Simulation summary

Q: What does LDA give for Cs$_{3}$Bi$_{2}$I$_{6}$Cl$_{3}$ in P$\bar{3}$m1?
A: The heat of formation is -1.18 eV atom⁻¹.

Q: What does r2SCAN0 give for NaCl-type LiBr?
A: The polycrystalline shear modulus G is 18.9 GPa, the effective isotropic Young modulus Y is 46.3 GPa, the Poisson's ratio (polycrystalline average) is 0.226, the elastic modulus C$_{11}$ is 48.6 GPa, the elastic modulus C$_{12}$ is 17.9 GPa and the elastic modulus C$_{13}$ is 17.9 GPa.
Experimentally, it has a shear modulus of 15.02 GPa (NaCl structure, polycrystal, 298 K, Voigt-Reuss-Hill average of single-crystal constants, from single-crystal elastic constants), a Young's modulus of 37.67 GPa (NaCl structure, polycrystal, 298 K, Voigt-Reuss-Hill average of single-crystal constants, from single-crystal elastic constants), a Poisson's ratio of 0.256 (298 K, isotropic value quoted from compiled elastic data), a C11 of 39.4 GPa (300 K) and a C12 of 18.8 GPa (single crystal, 298 K).

Q: What does revPBE give for NaBO$_{2}$ in R$\bar{3}$c?
A: The calculated band gap E$_{g}$ is 4.11 eV.

Task: estimate the PET-OMATPES (a learned potential that was trained on r2SCAN), at its own relaxed structure and not DFT's result for δ-YH2 in Fm-3m.
Answer: heat of formation -0.81 eV atom⁻¹
Experiment gives it a formation enthalpy of -221.8 kJ/mol (cubic, 298 K).

Task: estimate the LAK result for YCo$_{3}$B$_{2}$ in P6/mmm.
Answer: lattice constant a 5.115 Å and lattice constant c 2.992 Å
When it is measured, a = 5.033, c = 3.037 Å (polycrystal, powder XRD).

Task: estimate the HSE06 result for Cs$_{2}$AgBiBr$_{6}$ double perovskite.
Answer: polycrystalline shear modulus G 7.79 GPa, effective isotropic Young modulus Y 20.8 GPa, Poisson's ratio (polycrystalline average) 0.336, elastic modulus C$_{11}$ 33.5 GPa, elastic modulus C$_{12}$ 15.1 GPa and elastic modulus C$_{13}$ 15.1 GPa
Experimentally, Cs2AgBiBr6 (Fm-3m) has a Young's modulus of 22.6 GPa, a C11 of 40.2 GPa (single crystal, 293 K, Brillouin light scattering) and a C12 of 17.63 GPa (single crystal, inelastic X-ray scattering).

Task: estimate the AM05 result for rock-salt MnO in Fm-3m.
Answer: volume per atom 10.4 Å³/atom
When it is measured, the volume is 11.02 Å³/atom (diffraction).

Task: estimate the r2SCAN+rVV10 result for LaRh in Cmcm.
Answer: heat of formation -0.74 eV atom⁻¹
Experiment gives it a formation enthalpy of -113 kJ/mol (298 K, high temperature calorimetry).

Task: estimate the HSE06 result for L12 FePd3 in Pm-3m.
Answer: lattice constant a 3.869 Å
In experiments on FePd3 (Pm-3m), a = 3.84 Å (L1_2 (AuCu3 type)).

Task: estimate the r2SCAN result for monoclinic TaNi$_{3}$.
Answer: lattice constant a 4.500 Å, b lattice parameter 5.073 Å, lattice constant c 8.562 Å and unit cell parameter beta 100.86 °
Measurements on it find a = 4.532, b = 5.125, c = 8.632 Å (quoted cell, on the paper's own axes).

Task: estimate the r2SCAN with independent particles and HSE06's gap, where absorption reaches 1 per μm result for zinc-blende BeSe (on the r2SCAN structure) (remark: by direct transitions alone, 1.91 eV above the indirect gap).
Answer: calculated optical bandgap (E$_{g}$^opt) 5.40 eV
Experimentally, it has a band gap of 4.2 eV.

Q: What does vdW-DF3-opt2 give for GdIn$_{3}$ in Pm$\bar{3}$m?
A: The lattice constant a is 4.625 Å.
In the lab, it shows a = 4.607 Å (single crystal, 295 K, X-ray diffraction).